DFT results

* NbTiSe3Te (P3m1), +1.5% biaxial strain in the (0001) plane: r2SCAN meta-GGA theoretical band gap 0.0 eV
* HfTi3O8 (#12): PET-MAD-S 1.6 (machine-learned potential) volume 11 Å³ per atom
* GaI3O9 (P63), +3.6% biaxial strain in the (0001) plane: DFT (PBE) (remark: doubtful) hole mass (harmonic mean over directions) 6.438 m_e
* V2InC (#194), +3% biaxial strain in (0001), no Poisson relaxation: r2SCAN meta-GGA (remark: doubtful) energy relative to the unstrained cell 24.28 meV/atom
* rutile GeO2 (P42/mnm): MACE-MPA-0 (machine-learned potential) shear modulus (Hill average) 129.6 GPa, Young's modulus (Hill average) 320.8 GPa, elastic constant C11 275.3 GPa, elastic constant C12 139.3 GPa, elastic constant C13 146.4 GPa, elastic constant C33 474.8 GPa [experimental value: shear modulus 150.8 GPa (rutile structure, 298 K, isotropic average), Young's modulus 378 GPa (tetragonal, isotropic average), C11 337.2 GPa (single crystal, ultrasonics), C12 188.2 GPa (rutile structure, 298 K), C13 187.4 GPa (rutile structure, 298 K), C33 599.4 GPa (rutile structure, 298 K)]
* ZnCdCu2F8 (I422): r2SCAN meta-GGA theoretical band gap 2.0 eV
* SrBiSi2 (P4/mmm), at 0.5 GPa: revPBE (remark: doubtful) mean Fermi velocity 5.526 10⁵ m/s
* nickel(II) telluride (#194), at the lattice parameters of TiTe: DFT (PBE) (remark: doubtful) density of states within about 0.2 eV of the Fermi level 1.041 states/eV per atom, mean Fermi velocity 3.433 10⁵ m/s
* InAlNSb (#160), uniaxially strained by -2.25% along [1-100]: DFT (PBE) volume 22 Å³ per atom
* SnPb3Se4 (#65), ε_biax = +0.75% in the (001) plane: GFN1-xTB (tight binding) energy relative to the unstrained cell 1.494 meV/atom, mean in-plane stress, positive in tension 1.265 GPa
* cubic vanadium monocarbide: AM05 bulk modulus 331 GPa
* SrPbNd4O8 (#38), ε_biax = +1.5% in the (010) plane: HSE06 hybrid DFT largest spin moment on one atom 2.896 μB
* scandium monogermanide (#63): r2SCAN meta-GGA (remark: doubtful: it includes the strain energy of another functional's geometry) formation energy -0.9 eV per atom
* HfVN2 (#123), in the ferromagnetic phase: SCAN (remark: doubtful) volume 10 Å³ per atom
* Sc2InGaO6 (Cm), -1.5% uniaxial strain along [010]: DFT (PBE) lattice constant a 11.51 Å, lattice constant b 3.169 Å, lattice constant c 6.947 Å, density 5.041 g/cm³, mean distance to the nearest neighbour 2.011 Å, shortest distance from In to its first shell of neighbours 2.049 Å
* ScInGa2O6 (#146), ε_biax = -0.5% in the (0001) plane: DFT-LDA (remark: doubtful) hole mass (harmonic mean over directions) 2.496 m_e